DFT results

## ordered In0.25Ga0.75Se (P3m1), -1.5% biaxial strain in the (0001) plane
GW (G₀W₀@PBE) results
theoretical smallest direct gap: 1.745 eV

## HgZnS2 (P3m1), -0.8% biaxial strain in the (0001) plane
PBE0@PBE results
theoretical smallest direct gap: 1.920 eV

## ordered Mg0.5Zn0.5O (R3m), +1.5% biaxial strain in the (0001) plane, other dimensions held
HSE06@PBE results
theoretical smallest direct gap: 3.247 eV
expt.: Mg0.5Zn0.5O (alloy, P63mc): band gap = 4.5 eV (film)

## ordered WSe0.5Te1.5 (P3m1)
optB88-vdW results
theoretical smallest direct gap: 0.720 eV

## YScO3 (yttrium scandate) (P3m1)
PBEsol results
theoretical smallest direct gap: 3.864 eV

## BAs (boron arsenide), two-dimensional structure
HSE06@PBE results
theoretical smallest direct gap: 1.187 eV

## V2O5 (vanadium pentoxide) (Cm)
WC results
theoretical smallest direct gap: 1.463 eV
expt.: V2O5 (Pmmn): smallest direct gap = 2.3 eV (powder, diffuse reflectance)

## alpha-Sr3P2O8 (R-3m), +2% uniaxial strain along [11-20], other dimensions held
PBEsol results
theoretical smallest direct gap: 5.643 eV

## YSc2InN4 (I4/mmm), +1.5% uniaxial strain along [100]
LAK results
theoretical smallest direct gap: 1.221 eV

## CsCl-type cesium fluoride (Pm-3m)
PBEsol results
theoretical smallest direct gap: 6.066 eV

## InGa2N3 (P3m1), -1.2% uniaxial strain along [1-100]
PBEsol results
theoretical smallest direct gap: 0.389 eV

## InCl (indium(I) chloride), two-dimensional structure
HSE06@PBE results
theoretical smallest direct gap: 3.534 eV

## Al3B2P2As3 (R3m), -3% biaxial strain in the (11-20) plane, other dimensions held
PBE results
theoretical smallest direct gap: 0.617 eV

## BaZnOSe (Pm), +3% biaxial strain in the (001) plane, other dimensions held
HSE03 results
theoretical smallest direct gap: 1.871 eV

## LuTaO4 (lutetium tantalate) (P-4m2), at 4 GPa
PBE0@PBE results
theoretical smallest direct gap: 5.884 eV

## BaCdAsF (P4/nmm), on the lattice of BaCdSbF
r²SCAN results
theoretical smallest direct gap: 1.106 eV